{"compound": "AlB₃N₄", "space_group": "Amm2, no. 38", "method": "DFT-HSE06", "calculated Eg (direct) [eV]": 7.049}
{"compound": "Mn₅Ir", "space_group": "Amm2, no. 38", "system": "fixed Mn₅Ni cell", "method": "DFT (LDA)", "near-Fermi-level density of states (DOS, window half-width ≈ 0.2 eV) [states/eV per atom]": 1.042}
{"compound": "α-cristobalite GeO2", "space_group": "P41212", "system": "+2% uniaxial strain along [100], other dimensions held", "method": "DFT-HSE06", "average nearest-neighbour interatomic distance [Å]": 1.735, "shortest Ge–neighbor distance in the first coordination shell [Å]": 1.735, "largest Ge–ligand distance in the first coordination shell [Å]": 1.739}
{"compound": "SrRu₂O₆", "space_group": "P6₃/mcm, no. 193", "method": "PBEsol+DMFT", "largest long-lived d-shell local moment in the paramagnetic state [Bohr magnetons]": 0.891, "largest instantaneous d-shell magnetic moment [Bohr magnetons]": 1.889, "mass enhancement m*/m": 2.035}
{"compound": "Zr₂PtSiGe", "space_group": "I4/m, no. 87", "method": "HSEsol", "near-Fermi-level density of states (DOS, window half-width ≈ 0.4 eV) [states/eV per atom]": 0.336}
{"compound": "Mg₂As₂O₇", "space_group": "C2/m, no. 12", "system": "fixed Mg₂Ta₂O₇ cell", "method": "DFT-r2SCAN", "median energy of optical excitations [eV]": 10.09}
{"compound": "NiFe3O6", "space_group": "Cmmm", "method": "MS0", "near-Fermi-level density of states (DOS, window half-width ≈ 0.2 eV) [states/eV per atom]": 0.160, "spin polarization around the Fermi energy [%]": -15.65, "largest atomic spin magnetic moment [Bohr magnetons]": 4.025}
{"compound": "ordered HgS₀.₇₅Se₀.₂₅", "space_group": "P3m1, no. 156", "method": "Stillinger-Weber (force field)", "V/N [Å³ per atom]": 25.8}
{"compound": "Ag₂CdSiSSe₃", "space_group": "Cm, no. 8", "method": "DFT-PBEsol", "polycrystalline shear wave velocity [km/s]": 1.725, "elastic-constant Debye temperature TD [K]": 200.7}
{"compound": "Sr₂ZnBN₃", "space_group": "P4/mmm, no. 123", "method": "DFT-PBEsol", "near-Fermi-level density of states (DOS, window half-width ≈ 0.2 eV) [states/eV per atom]": 0.089}
{"compound": "Ag₉InSn₂", "space_group": "P-6m2, no. 187", "system": "-1.5% (0001) biaxial strain", "method": "DFT-PBEsol", "calculated E_gap [eV]": 0.00}
{"compound": "Pd₄InSn₂Sb", "space_group": "Pmm2, no. 25", "system": "fixed Ni₄InSn₂Sb cell", "method": "DFT-PBEsol", "near-Fermi-level density of states (DOS, window half-width ≈ 0.2 eV) [states/eV per atom]": 0.349, "VRH shear modulus G [GPa]": 42.93, "Young's modulus (Voigt–Reuss–Hill average) [GPa]": 121.7, "Poisson's ratio νH in the Hill approximation": 0.417, "longitudinal sound velocity vl (polycrystalline) [km/s]": 5.087, "polycrystalline shear wave velocity [km/s]": 1.916}
{"compound": "Ti₂Fe₂Ir₂SnAl", "space_group": "P-4m2, no. 115", "system": "-2% axial strain in the [110] direction", "method": "DFT-PBEsol", "calculated E_gap [eV]": 0.00}
{"compound": "BaCoF₆", "space_group": "R-3m, no. 166", "method": "PET-OMat-S (machine-learned potential)", "remark": "without LO-TO splitting", "highest optical phonon frequency at Γ [1/cm]": 571}
{"compound": "ZrPtSe₂Te₂", "space_group": "P-3m1, no. 164", "method": "vdW-DF3-opt1", "remark": "doubtful: it includes the strain energy of another functional's geometry", "E_f [eV per atom]": -0.85}
{"compound": "C3H12GaN", "space_group": "R3m", "system": "at 8 GPa", "method": "r2SCAN+D3(BJ)", "remark": "doubtful", "hole eff. mass (directional harmonic avg.) [m₀]": 0.991}
{"compound": "CuZr", "space_group": "Pm-3m, no. 221", "system": "+4.5% axial strain along [111] at fixed cross-section", "method": "WC", "calculated E_gap [eV]": 0.00}
{"compound": "Cr₄PtPd₂Ni₃", "space_group": "P4mm, no. 99", "method": "DFT (LDA)", "remark": "not the ground state; doubtful", "total magnetic moment per atom [Bohr magnetons per atom]": 0.00}
{"compound": "Pd5SnPb", "space_group": "P4/mmm", "system": "+0.5% uniaxial strain along [001]", "method": "DFT-PBEsol", "near-Fermi-level density of states (DOS, window half-width ≈ 0.2 eV) [states/eV per atom]": 0.243, "strain energy Es [meV per atom]": 0.112, "uniaxial stress σ (positive in tension) [GPa]": 0.469}
{"compound": "ordered Mg₀.₅Zn₀.₅S", "space_group": "P-4m2, no. 115", "system": "-0.75% (001) biaxial strain", "method": "vdW-DF3-opt2", "strain energy Es [meV per atom]": 0.543, "mean in-plane stress (negative in compression) [GPa]": -0.542}
{"compound": "mitrofanovite Pt₃Te₄", "system": "at a pressure of 1 GPa", "lab value": "Pt3Te4 (trigonal layered mitrofanovite, R-3m) at ambient pressure: a = 3.99, c = 35.4 Å (single crystal, hexagonal setting, synchrotron X-ray diffraction)", "method": "DFT-r2SCAN", "unit-cell edge length a [Å]": 4.000, "unit-cell edge length c [Å]": 36.19, "crystal density [g/cc]": 10.88, "average nearest-neighbour interatomic distance [Å]": 2.644}
{"compound": "SrSnTi₂O₆", "space_group": "R3, no. 146", "system": "fixed SrSnHf₂O₆ cell", "method": "DFT (LDA)", "calculated E_gap [eV]": 1.54}
{"compound": "AgZn₅", "space_group": "P-62m, no. 189", "method": "DFT-PBEsol", "incompressibility [GPa]": 103}
{"compound": "Re4Fe2PtNi3", "space_group": "P4mm", "method": "r2SCAN-L", "near-Fermi-level density of states (DOS, window half-width ≈ 0.2 eV) [states/eV per atom]": 0.959, "spin polarization around the Fermi energy [%]": 7.04, "largest atomic spin magnetic moment [Bohr magnetons]": 2.088}